First-principles data

r2SCAN gives Y4CoGe8 (yttrium cobalt germanide) (space group Pmm2) a crystal density of 6.28 g/cm3, an energy relative to competing phases of 33 meV/atom, an atomization energy per atom of 4.67 eV atom⁻¹ and a D(EF) of 0.37 per eV per atom.
PBE0 gives Rb2TeO3 (space group C2/m) a ΔHf of -1.47 eV atom⁻¹.
r2SCAN with the coupling to phonons predicts that Ho3Pt7Ge4 (holmium platinum germanide) (space group C2/m) has an electronic heat capacity coefficient γel (r2SCAN functional) of 20.58 mJ/(mol K²).
r2SCAN gives ZnGeTeO6 (space group P312) an electronic contribution to the dielectric constant from r2SCAN of 3.90.
r2SCAN predicts that Ca2Sn3O8 (calcium tin oxide) (space group C2/m) has an electronic dielectric constant of 3.44, a lowest optical phonon frequency ω_opt(Γ) of 121 cm-1, a maximum phonon frequency ω_max at Γ (with NAC) of 661 cm-1 and a mean infrared-active phonon frequency of 308 cm-1.
HSE06 predicts that Y3InO6 (yttrium indium oxide) (space group R-3) has a calculated minimum vertical gap between the valence and conduction bands of 5.39 eV, a calculated fundamental gap including spin–orbit effects of 5.21 eV, a crystal density of 5.51 g/cm3 and an energy relative to competing phases of 8 meV/atom. Experiment gives Y1.5In0.5O3 (alloy, Ia-3) a band gap of 4.7 eV (film, UV-vis transmission).
HSE06, with r2SCAN's spin-orbit correction gives Tl2Nb3Cl9 (thallium niobium chloride) (space group C2/m) a calculated photodiode band gap of 1.47 eV.
phonons alone in r2SCAN, at 300 K predicts that SrAg4Ge2 (strontium silver germanide) (space group Cmmm) has a r2SCAN electron mean free path at 300 K, including any spin-orbit correction of 9.6 nm and a r2SCAN electron-phonon resistivity at 300 K, SOC-corrected where applicable of 15.59 uOhm cm.
a fit to the RPA's screening (on r2SCAN's bands) gives Mg2CdZnS4 (magnesium cadmium zinc sulfide) (space group I-42m) a screening parameter of 1.23 Å⁻¹.
r2SCAN's bands fitted to HSE06's (with spin-orbit coupling) predicts that Au4SiO4 (space group P42/n) has a HSE06+SOC band gap of the bands used of 1.67 eV.
r2SCAN+U predicts that Ag2CuRuO4 (space group P2/m) has a ΔHf of -0.76 eV atom⁻¹.
r2SCAN+U+rVV10, without spin-orbit coupling, over all directions predicts that Hg3TiS2F6 (space group P-3m1) has an electron effective mass of 0.69 m0.
G0W0 with the Bethe-Salpeter equation (from r2SCAN) gives AcAlO3 (actinium aluminum oxide) (space group Pm-3m) a calculated optical band gap (G0W0-BSE) of 5.96 eV, a lowest direct excitonic transition energy from G₀W₀ and the Bethe–Salpeter equation of 5.96 eV and a calculated exciton binding energy Eb accounted for in the optical band gap of 0.29 eV.
r2SCAN gives Ra3Cr2Se6 (space group R-3c) a maximum local moment m_max of 2.99 μ_B, a saturation magnetisation μ_0M_s of 0.00 T and an energy gain of the FM state over the most stable alternative spin configuration of -8 meV per magnetic atom.
r2SCAN gives the (110) surface of Cs3AuGe4 (space group Pmmn) a surface formation energy of 0.22 J/m2.
r2SCAN predicts that Sr2Ni3Si2 (space group Pmma) has a shear elastic modulus of 38 GPa and an E of 98 GPa.
HSE06 gives NdGaO3 (neodymium gallium oxide) (space group Pnma) (remark: 4f levels left out) a calculated bandgap of 5.59 eV. As measured, NdGaO3 (Pnma) has a band gap of 3.8 eV (single crystal).
Meep, on r2SCAN predicts that intermetallic MoRu7 (space group P-6m2) has an image contrast of the mask's dense lines of 91.4 % and a mask ΔBF between two pitches of 15.0 nm.
r2SCAN gives the (20-1) surface of Tl5NdS4 (space group C2/m) a surface formation energy of 0.13 J/m2.
r2SCAN gives the (111) surface of CoGa3 (space group P42/mnm) (no spin) an E_vac − EF of 4.30 eV.
Meep, on r2SCAN gives intermetallic CrRh3 (space group Pm-3m) a wire-grid polarisation extinction ratio for 365 nm light of 33.5 dB and a wire-grid polarizer transmittance at 365 nm of 71 %.
HSE06 predicts that Hg2ZnS3 (mercury zinc sulfide) (space group Cmc21) (temperature: 300) has an orientation-averaged phonon thermal conductivity at 300 K excluding phonon-isotope scattering (BTE with the HSE06 hybrid functional) of 1.44 W/(m K), a relative contribution of four-phonon processes to the scattering of heat-carrying modes at 300 K, from the Boltzmann transport equation with HSE06 of 30.6 % and a phonon mean-free-path at a normalised accumulated thermal conductivity of 0.5 at 300 K (Peierls–Boltzmann equation, HSE06) of 95.3 nm.
r2SCAN predicts that Mo4N3 (molybdenum nitride) (space group Imm2) has a crystal density of 9.31 g/cm3, an energy relative to competing phases of 4 meV/atom, an atomization energy per atom of 5.73 eV atom⁻¹ and a D(EF) of 0.41 per eV per atom.
r2SCAN+rVV10 gives Cu2CdSiSeS3 (space group Cm) a bulk modulus of 81 GPa.
HSE06 predicts that SiTe (space group Cmc21) has a calculated minimum vertical gap between the valence and conduction bands of 1.06 eV.
r2SCAN+U predicts that Mg2Ni3O5 (magnesium nickel oxide) (space group Immm) has a maximum local moment m_max of 1.68 μ_B, a saturation magnetisation μ_0M_s of 0.00 T and an energy gain of the FM state over the most stable alternative spin configuration of -64 meV per magnetic atom.
r2SCAN gives cubic perovskite SrGeO3 a calculated bandgap of 0.95 eV. Experiment gives it a band gap of 2.7 eV (cubic perovskite).
r2SCAN+rVV10 gives SrZnCl4 (strontium zinc chloride) (space group I41/a) a volume per atom of 24.9 Å³/atom.
r2SCAN gives a (001) slab of CdSnAsP (space group I212121) an ionization potential of 5.26 eV.
G0W0 from r2SCAN gives Sc2N (scandium nitride) (space group R-3m) a hot-electron lifetime at 2 eV (G0W0) of 2.62 fs, a G0W0 electron inelastic mean free path at 2 eV of 0.9 nm, a G0W0 electron inelastic mean free path at 5 eV of 0.2 nm, a quasihole lifetime at 2 eV from one-shot GW of 1.9 fs and an inelastic scattering length of holes at 2 eV in the G0W0 approximation of 0.7 nm.
r2SCAN gives Th3Cu2Ge4 (thorium copper germanide) (space group C2/m) a volume per atom of 21.1 Å³/atom.
r2SCAN+rVV10 gives the (110) surface of Al2SeS2 (space group I41md) a surface formation energy of 0.66 J/m2.